DFT results

At the DD-r2SCANH level, tetragonal Pb2TiSnO6 [P4/mmm] shows a theoretical smallest direct gap of 3.204 eV. According to GGA-PBEsol, cubic Mn23C6 [Fm-3m] (remark: doubtful) has a volume of 9.3 Å³ per atom. Measurements on it find a volume of 10.25 Å³/atom (298 K, diffraction). At the GGA-PBEsol level, rhombohedral AgAl4 [R-3m] (under uniaxial strain of -2.4% in the [1-100] direction) shows a density of states within about 0.2 eV of the Fermi level of 0.323 states/eV per atom, an energy relative to the unstrained cell of 2.115 meV/atom and a uniaxial stress, positive in tension of -2.162 GPa. At the r2SCAN+SOC level, tetragonal Zr2Ir3CuSi4 [P-4m2] (biaxially strained by +3% in the (001) plane, cell otherwise fixed) shows a density of states within about 0.2 eV of the Fermi level of 0.409 states/eV per atom. According to rigid-ion Morse (force field), K2NiF4-type Ca2SiO4 has a volume of 11.0 Å³ per atom. When Ca2SiO4 (P21/c) is measured, the volume is 12.32 Å³/atom (diffraction). According to MACE-MPA-0 (machine-learned potential), Hf4WIn3 [P4/mmm] has a bulk modulus of 110 GPa. At the LDA level, orthorhombic In2GaAs3 [Immm] shows a density of states within about 0.2 eV of the Fermi level of 0.568 states/eV per atom. At the PBE0@PBE level, cubic Cs2SiF6 [Fm-3m] shows a theoretical smallest direct gap of 10.27 eV. According to PET-MAD-S 1.6 (machine-learned potential), Ga2AlB2N5 [R3m] has a bulk modulus of 241 GPa. At the revTPSS level, monoclinic In2Ga2GeO8 [C2/m] shows a theoretical smallest direct gap of 1.702 eV. According to LDA, cubic TaW2Co [Fm-3m] (remark: not the ground state) has a density of states within about 0.2 eV of the Fermi level of 1.089 states/eV per atom, a mean Fermi velocity of 2.693 10⁵ m/s, a spin polarisation near the Fermi level of -3.95 % and a largest spin moment on one atom of 0.976 μB. According to BLYP, FeMn2PtNi4 [Pmmm] (remark: not the ground state) has a density of states within about 0.2 eV of the Fermi level of 0.905 states/eV per atom, a spin polarisation near the Fermi level of -31.29 % and a largest spin moment on one atom of 3.475 μB.